Crystal	Symmetry	System	Functional	Result	experiment
chalcopyrite ZnGeAs2	I-42d, tetragonal	temperature: 300	self-consistent phonons (a learned potential corrected by r2SCAN, on DFT's structure as the potential relaxed it when warm)	static frequency of the softest supercell mode at 300 K from SCPH with an r2SCAN-corrected MLIP 42 1/cm; static frequency of the softest cell-doubling mode at 300 K (SCPH, r2SCAN-corrected potential) 59 1/cm; static frequency of the lowest Γ-point optical phonon at 300 K from SCPH with an r2SCAN-corrected potential 73 1/cm; lowest optical ω_static(Γ), if polar (SCPH, 300 K, r2SCAN-corrected MLP) 73 1/cm; anharmonicity measure σ at 300 K from SCPH with an r2SCAN-corrected potential 0.19; mean atomic volume at 300 K by SCPH with an r²SCAN-corrected machine-learned force field 22.70 Å^3/atom	volume 22.40 Å³/atom (diffraction)
NaBF4	I-42m, tetragonal	temperature: 300	self-consistent phonons (a learned potential corrected by r2SCAN, on DFT's structure as the potential relaxed it when warm)	static frequency of the softest supercell mode at 300 K from SCPH with an r2SCAN-corrected MLIP 50 1/cm; static frequency of the softest cell-doubling mode at 300 K (SCPH, r2SCAN-corrected potential) 53 1/cm; static frequency of the lowest Γ-point optical phonon at 300 K from SCPH with an r2SCAN-corrected potential 108 1/cm; lowest optical ω_static(Γ), if polar (SCPH, 300 K, r2SCAN-corrected MLP) 108 1/cm; SCPH anharmonicity score at 300 K for the structure relaxed by an r2SCAN-corrected machine-learned interatomic potential 0.29; mean atomic volume at 300 K by SCPH with an r²SCAN-corrected machine-learned force field 12.02 Å^3/atom	NaBF4 (Cmcm): volume 12.11 Å³/atom (diffraction)
SrZnPF	P4/nmm, tetragonal	temperature: 300	self-consistent phonons (a learned potential corrected by r2SCAN, on DFT's structure as the potential relaxed it when warm)	static frequency of the softest supercell mode at 300 K from SCPH with an r2SCAN-corrected MLIP 47 1/cm; static frequency of the softest cell-doubling mode at 300 K (SCPH, r2SCAN-corrected potential) 47 1/cm; static frequency of the lowest Γ-point optical phonon at 300 K from SCPH with an r2SCAN-corrected potential 73 1/cm; lowest optical ω_static(Γ), if polar (SCPH, 300 K, r2SCAN-corrected MLP) 73 1/cm; anharmonicity measure σ at 300 K from SCPH with an r2SCAN-corrected potential 0.26; mean atomic volume at 300 K by SCPH with an r²SCAN-corrected machine-learned force field 18.44 Å^3/atom	volume 18.31 Å³/atom (diffraction)
BaZnPF	P4/nmm, tetragonal	temperature: 300	self-consistent phonons (a learned potential corrected by r2SCAN, on DFT's structure as the potential relaxed it when warm)	static frequency of the softest supercell mode at 300 K from SCPH with an r2SCAN-corrected MLIP 43 1/cm; static frequency of the softest cell-doubling mode at 300 K (SCPH, r2SCAN-corrected potential) 43 1/cm; static frequency of the lowest Γ-point optical phonon at 300 K from SCPH with an r2SCAN-corrected potential 70 1/cm; lowest optical ω_static(Γ), if polar (SCPH, 300 K, r2SCAN-corrected MLP) 70 1/cm; anharmonicity measure σ at 300 K from SCPH with an r2SCAN-corrected potential 0.26; mean atomic volume at 300 K by SCPH with an r²SCAN-corrected machine-learned force field 20.66 Å^3/atom	volume 20.42 Å³/atom (293 K, diffraction)
CuInSi4As4	P1, triclinic	temperature: 300	self-consistent phonons (a learned potential corrected by r2SCAN, on DFT's structure as the potential relaxed it when warm)	static frequency of the softest supercell mode at 300 K from SCPH with an r2SCAN-corrected MLIP 43 1/cm; static frequency of the softest cell-doubling mode at 300 K (SCPH, r2SCAN-corrected potential) 57 1/cm; static frequency of the lowest Γ-point optical phonon at 300 K from SCPH with an r2SCAN-corrected potential 79 1/cm; lowest optical ω_static(Γ), if polar (SCPH, 300 K, r2SCAN-corrected MLP) 79 1/cm; anharmonicity measure σ at 300 K from SCPH with an r2SCAN-corrected potential 0.19; mean atomic volume at 300 K by SCPH with an r²SCAN-corrected machine-learned force field 21.96 Å^3/atom	-
potassium barium vanadium oxide (KBaVO4)	Pnma, orthorhombic	temperature: 300	self-consistent phonons (a learned potential corrected by r2SCAN, on DFT's structure as the potential relaxed it when warm)	static frequency of the softest supercell mode at 300 K from SCPH with an r2SCAN-corrected MLIP 23 1/cm; static frequency of the softest cell-doubling mode at 300 K (SCPH, r2SCAN-corrected potential) 23 1/cm; static frequency of the lowest Γ-point optical phonon at 300 K from SCPH with an r2SCAN-corrected potential 35 1/cm; anharmonicity measure σ including zero-point motion at 300 K from SCPH with an r2SCAN-corrected potential 0.23; mean atomic volume at 300 K by SCPH with an r²SCAN-corrected machine-learned force field 17.28 Å^3/atom; F_vib(300 K, SCPH, r2SCAN-corrected MLIP) 16.3 meV/atom	volume 16.99 Å³/atom (diffraction)
barium silver hydride (BaAgH3)	Pm-3m, cubic	temperature: 300	self-consistent phonons (a learned potential corrected by r2SCAN, on DFT's structure as the potential relaxed it when warm)	static frequency of the softest supercell mode at 300 K from SCPH with an r2SCAN-corrected MLIP -35 1/cm; static frequency of the softest cell-doubling mode at 300 K (SCPH, r2SCAN-corrected potential) -35 1/cm; static frequency of the lowest Γ-point optical phonon at 300 K from SCPH with an r2SCAN-corrected potential 75 1/cm; anharmonicity measure σ at 300 K from SCPH with an r2SCAN-corrected potential 0.53	-